[DFT-HSE06] ScCo3B2 [P6/mmm]: cell volume per atom = 10 A^3/atom; vs measured: volume = 10.23 Å³/atom (diffraction)
[DFT-r2SCAN] MgZn3Zr4Rh4 [I4mm]: cell volume per atom = 17 A^3/atom